DFT results

At the HSE06 hybrid DFT level, Co4Si in I4/m shows a volume of 11 Å³/atom.

At the PET-OMAD-S (machine-learned potential) level, InMg2Pd3 in P-3m1 shows a volume of 16 Å³/atom.

At the HSE06 hybrid DFT level, MgLi2Br2Cl2 in Cmmm shows a volume of 22 Å³/atom.

At the DFT (PBEsol) level, perovskite TaKO3 (uniaxial [111] strain of -2%) shows a volume of 13 Å³/atom. Experiment gives unstrained TaKO3 (Pm-3m) a volume of 12.69 Å³/atom (298 K, diffraction).

At the DFT (PBEsol) level, Sn2ZnMgAs4 in I-4 shows a volume of 26 Å³/atom.

At the HSE06 hybrid DFT level, V4WAl in P4/mmm shows a volume of 14 Å³/atom.

According to WC, RhKO2 in P6_3/mmc has a volume of 12 Å³/atom.

At the rMS-RPBEl level, Mg2BaO3 in Immm (2 GPa) shows a volume of 13 Å³/atom.